[SevenNet-l3i5 (machine-learned potential)] CuHg2InSe4 in I-4: G_VRH = 16.02 GPa, Hill-averaged Young's modulus = 43.23 GPa, stiffness matrix element C11 = 61.69 GPa, stiffness matrix element C12 = 41.72 GPa, stiffness matrix element C13 = 40.95 GPa, stiffness matrix element C33 = 59.43 GPa
[PBEsol] NaLiRb2S2 in C2: m_e* = 0.30 m_0
[r2SCAN] InAl2P3 in P3m1: average volume per atom = 22 Å3/atom
[PBEsol] ordered AlAs0.2Sb0.8 in I-4m2 (remark: without LO-TO splitting): maximum zone-center phonon frequency (no LO-TO splitting) = 343 cm-1
[MACE-MPA-0 (machine-learned potential)] ZrNiCuAl in F-43m, biaxial ε_∥ = -0.75%, (001) plane: lowest zone-center optical phonon frequency (negative if imaginary) = 122.3 cm-1
[HSE06] Hf2GeAs3 in P-4m2: DOS within ~0.2 eV of E_F = 0.259 states/eV per atom
[DD-PBE0] scandium orthotantalate in I-4m2: theoretical band-gap energy = 4.9 eV
[PBEsol] MgAgAs in P4/nmm, on the lattice of MgAgSb (remark: without LO-TO splitting): maximum zone-center phonon frequency (no LO-TO splitting) = 194 cm-1
[rSCAN] SnGeSi in P-3m1, biaxial ε_∥ = +4.5%, (0001) plane: DOS within ~0.2 eV of E_F = 0.056 states/eV per atom
[DD-r2SCANH] ordered AlAs0.5Sb0.5 in I-42d: theoretical lowest direct band-gap energy E_dir = 1.945 eV
[SevenNet-0 (machine-learned potential)] Ta2Nb2As5P3 in P1: G_VRH = 41.51 GPa, Hill-averaged Young's modulus = 113.0 GPa, ω_max(Γ) of the simulation cell = 312.6 cm-1, formation energy referenced to the Cm phases of TaNbAs4 and TaNbP4 = 23.54 meV atom⁻¹, Poisson's ratio (Voigt–Reuss–Hill average) = 0.362, speed of sound (longitudinal, polycrystalline) = 4.918 km s⁻¹
[r2SCAN] GeS2 in P21: formation enthalpy = -0.3 eV atom⁻¹; vs experiment: GeS2 (P21/c): formation enthalpy -125 kJ/mol (at 298 K, by fluorine bomb calorimetry)